Simulation summary

DFT (PBE) run on Nb3TaC3Si (#156) finished: average DOS within approximately ±0.4 eV of the Fermi level = 0.436 states/eV per atom
DFT (PBE) run on rock-salt tantalum(IV) carbide finished: volume = 11.2 Å3/atom; vs measured: volume 11.04 Å³/atom (diffraction)
PET-OMAD-S (machine-learned potential) run on Sn2Pb3CGe4 (#44) finished: bulk modulus B0 = 50 GPa
RPBE run on arsenic(III) selenide, 2D sheet finished: ionisation energy = 5.10 eV
DFT (PBEsol) run on BaSrZr2O6 (#123), [100], [001] shear strain component = +1.8% finished: theoretical band gap Eg = 3.15 eV
SCAN run on MnPtAgGe (#216) finished: average DOS within approximately ±0.2 eV of the Fermi level = 0.322 states/eV per atom, ⟨vF⟩ = 7.077 10⁵ m/s, DOS spin polarization near EF = -4.11 %, maximum site-projected spin moment = 4.093 μ_B
DFT (PBEsol) run on Rb2PbCdCl6 (#123), at 1.5 GPa finished: a = 5.366 angstrom, length of lattice vector c = 10.49 angstrom, calculated density = 3.866 g/cc, mean nearest-neighbour (NN) spacing = 2.801 angstrom, smallest first-neighbour distance of chlorine = 2.470 angstrom, longest center-to-vertex distance in the Cl coordination polyhedron = 2.683 angstrom
DFT (PBEsol) run on ordered VSe1.5Te0.5, 2D sheet, biaxially strained in plane by -1.2% finished: magnetic moment = 0.33 μB/atom
EAM (force field) run on Cu15Al4 (P4/mmm) finished: volume = 12.4 Å3/atom
HSE06@PBE run on BaCaW2O8 (#82) finished: theoretical direct band gap = 6.021 eV
r²SCAN+D3(BJ) run on rock-salt sodium bromide finished: volume = 25.6 Å3/atom; vs measured: volume 26.64 Å³/atom (diffraction)
r2SCAN meta-GGA run on ordered Sc0.5In0.5N (#166), under uniaxial strain of +1.5% in the [0001] direction (remark: without LO-TO splitting) finished: ω_max(Γ) = 593 cm⁻¹
mBJ run on ordered Sn0.5Si0.5O2 (#3), under uniaxial strain of -1% in the [010] direction finished: average electron effective mass = 0.66 m₀
DFT (PBE) run on NbMoN2 (#164), (0001) in-plane biaxial strain of +1.6% finished: average DOS within approximately ±0.2 eV of the Fermi level = 0.421 states/eV per atom, ⟨vF⟩ = 5.574 10⁵ m/s, E_strain = 10.27 meV/atom, average in-plane stress (tensile positive) = 9.708 GPa
DFT (PBEsol) run on MgCd2ZnO4 (#6) finished: average electron effective mass = 0.13 m₀
PET-OMat-S (machine-learned potential) run on Ge2Si3C3Sn2 (#160) (remark: without LO-TO splitting) finished: ω_max(Γ) = 774 cm⁻¹
PET-OMat-S (machine-learned potential) run on Zr3W3Al2C4 (#156) finished: lowest optical phonon frequency at Γ (imaginary shown as negative) = 52.59 cm⁻¹
RPBE run on NiAs-type manganese monoantimonide, alternating spin-up and spin-down (0001) planes finished: average DOS within approximately ±0.4 eV of the Fermi level = 0.832 states/eV per atom, maximum site-projected spin moment = 3.329 μ_B, energy difference ΔE with respect to the ferromagnetically initialised state = 115.8 meV per Mn atom; vs measured: MnSb (P63/mmc): ordered moment 3.3 μB (powder, for Mn, 293 K, form factor extrapolated to H = 0, neutron diffraction)
PET-MAD-S 1.6 (machine-learned potential) run on SnHgSeTe (#25) finished: ΔHf = -0.21 eV per atom
MACE-MPA-0 (machine-learned potential) run on wurtzite mercury(II) telluride, relaxed from Cmc2_1 finished: G_VRH = 13.20 GPa, Young's modulus (Voigt–Reuss–Hill average) = 35.19 GPa, single-crystal elastic constant C11 = 56.11 GPa, single-crystal elastic constant C12 = 30.39 GPa, single-crystal elastic constant C13 = 21.70 GPa, single-crystal elastic constant C33 = 56.58 GPa; vs measured: HgTe (F-43m): shear modulus 14.7 GPa, Young's modulus 39.4 GPa (290 K, Hill average from single-crystal stiffnesses)
DFT-LDA run on TiMoRu2Si2 (Pmc21), on the lattice of TiMoCo2Si2 finished: average DOS within approximately ±0.4 eV of the Fermi level = 0.706 states/eV per atom
DFT (PBEsol) run on ordered Mg0.75Zn0.25O (#221), under uniaxial strain of +1.2% in the [111] direction finished: ε(0) = 13.1
r2SCAN meta-GGA run on Mg2LaTe3F (#187), (0001) in-plane biaxial strain of +2.4% finished: theoretical band gap Eg = 1.75 eV
DFT-LDA run on Co3NiSi4 (R3), on the lattice of Co3PtSi4 finished: average DOS within approximately ±0.2 eV of the Fermi level = 0.419 states/eV per atom